DFT results

Sn3PbSe3S (P4/mmm) | PET-OMat-S (machine-learned potential) | V/N: 27.7 Å3/atom
Ge1 O16 Pb1 Si4 Sn2 (Cm) | PBEsol | V/N: 9.8 Å3/atom
chalcopyrite magnesium silicon arsenide | PBEsol | V/N: 23.4 Å3/atom
TaMo2WCN3 (P3m1) | PET-OMat-S (machine-learned potential) | V/N: 10.5 Å3/atom
TaW3Mo (Fmm2) | PET-OMat-S (machine-learned potential) | V/N: 16.4 Å3/atom
Al1 Ga1 In1 O6 Sc1 (R3) | SevenNet-l3i5 (machine-learned potential) | V/N: 10.8 Å3/atom
indium monoantimonide | RPBE | V/N: 38.2 Å3/atom; vs experiment: volume = 34.12 Å³/atom (diffraction)
wolframite indium orthotantalate | r2SCAN | V/N: 12.2 Å3/atom; vs experiment: volume = 11.98 Å³/atom (diffraction)
diantimony triselenide (Pnma) | PET-OMAD-S+D3(BJ) (machine-learned potential) | V/N: 24.6 Å3/atom; vs experiment: volume = 26.92 Å³/atom (diffraction)
Ti3VO8 (Cm) | PBE | V/N: 12.0 Å3/atom
Ga2 Ni3 Sb2 (C2/m) | PBE | V/N: 17.3 Å3/atom
Cd2SO (P4/mmm) | PBEsol | V/N: 16.4 Å3/atom
Cl3 Cs2 I3 Pb1 Sn1 (Pmmm) | PBE | V/N: 44.3 Å3/atom
Au1 Ge1 K3 Si3 (Pmn2₁) | PET-MAD-S 1.6 (machine-learned potential) | V/N: 29.4 Å3/atom
trigonal dititanium carbide (R3̄m) | PBE | V/N: 13.2 Å3/atom
B20 PtAl (P213) | PET-MAD-S 1.6 (machine-learned potential) | V/N: 14.5 Å3/atom
yttrium hexaboride (Pm3̄m) | LDA | V/N: 9.4 Å3/atom
Al4 As1 P1 Sb2 (Cm) | PBE | V/N: 25.9 Å3/atom
As1 Ga3 Sb2 (Imm2) | LDA | V/N: 25.8 Å3/atom
chalcopyrite AISe | MACE-MPA-0 (machine-learned potential) | V/N: 29.1 Å3/atom; vs experiment: volume = 27.00 Å³/atom (diffraction)
Hf1 N3 Zr2 (I4/mmm) | PBE | V/N: 12.0 Å3/atom
CaGe2O5 (P-1) | MACE-MPA-0 (machine-learned potential) (remark: doubtful) | V/N: 11.9 Å3/atom; vs experiment: volume = 11.35 Å³/atom (diffraction)
Bi2 Na2 O1 S3 (Imm2) | PBE | V/N: 22.3 Å3/atom
diarsenic triselenide (C2/m) | rev-vdW-DF2 | V/N: 24.3 Å3/atom; vs experiment: volume = 23.13 Å³/atom (diffraction)